crystal; symmetry; case; functional; remark; result; measured
Hg2SeTe; P-4m2; -; PBE+D4; -; calculated VBM–CBM gap 0.00 eV; -
L12 Pt₃Ga; -; +0.75% strain applied along the [111] axis; PET-OMat-S (machine-learned potential); -; "energy difference ΔE with respect to the unstrained lattice 0.614 meV atom⁻¹; σ_uniaxial (tensile > 0) 1.684 GPa"; -
ordered GaTe₀.₅Se₀.₅; P6̄m2, No. 187; -2% strain applied along the [112̄0] axis; PBE+D3(BJ); -; calculated VBM–CBM gap 0.32 eV; GaTe0.5Se0.5 (alloy, monoclinic, C2/m): band gap = 1.8 eV (nanostructure, photoluminescence)
BVO (BiVO₄); Cmmm, No. 65; -; DFT (PBE); -; near-Fermi-level density of states (DOS, window half-width ≈ 0.2 eV) 0.098 states/eV per atom; -
gallium arsenide (GaAs); P6₃mc, No. 186; constrained to the InAs lattice; GFN1-xTB (tight binding); without LO-TO splitting; highest Γ-point phonon frequency 167 cm-1; unstrained GaAs (F-43m): highest zone-centre phonon = 268.2 cm⁻¹ (far-infrared ellipsometry)
Sn2STe; P4/nmm; at 3 GPa; DFT (PBEsol); -; atomic volume 26.1 A^3/atom; -
CdN₂; I4/mmm, No. 139; -; PET-MAD-S 1.6 (machine-learned potential); -; atomic volume 48.5 A^3/atom; -
tin nitride (Sn₃N₄); I4̄3d, No. 220; -; DFT (PBEsol); -; atomic volume 14.6 A^3/atom; -
NdFe₄Co₅Si₄; I4/mcm, No. 140; -; DFT (PBE); -; atomic volume 12.4 A^3/atom; -
ordered Mg₀.₅Cd₀.₅Ca₄Se₅; P3m1, No. 156; -; DFT (PBE); -; calculated minimum direct band gap 1.248 eV; -
silica (SiO₂); P1, No. 1; (001) in-plane biaxial strain of -3.6%, no out-of-plane cell relaxation; non-SCC DFTB (tight binding); -; "energy difference ΔE with respect to the unstrained lattice 11.75 meV atom⁻¹; mean in-plane normal stress in the tension-positive convention -3.145 GPa"; -
Ge₂SiC; P4̄m2, No. 115; biaxial ε_∥ = +2%, (001) plane; DFT (PBE); -; "near-Fermi-level density of states (DOS, window half-width ≈ 0.2 eV) 0.063 states/eV per atom; energy difference ΔE with respect to the unstrained lattice 7.696 meV atom⁻¹; mean in-plane normal stress in the tension-positive convention 3.579 GPa"; -